[Vashishta (force field)] SiO2 (Cc): volume = 14 Å³/atom; vs experimental value: volume 14.74 Å³/atom (diffraction)
[DFT-r2SCAN] zinc-blende GeSi (#216): volume = 21 Å³/atom
[DFT (LDA)] InAlAsP (Pmn21): volume = 23 Å³/atom
[DFT (LDA)] O4ScTa (#7): volume = 10 Å³/atom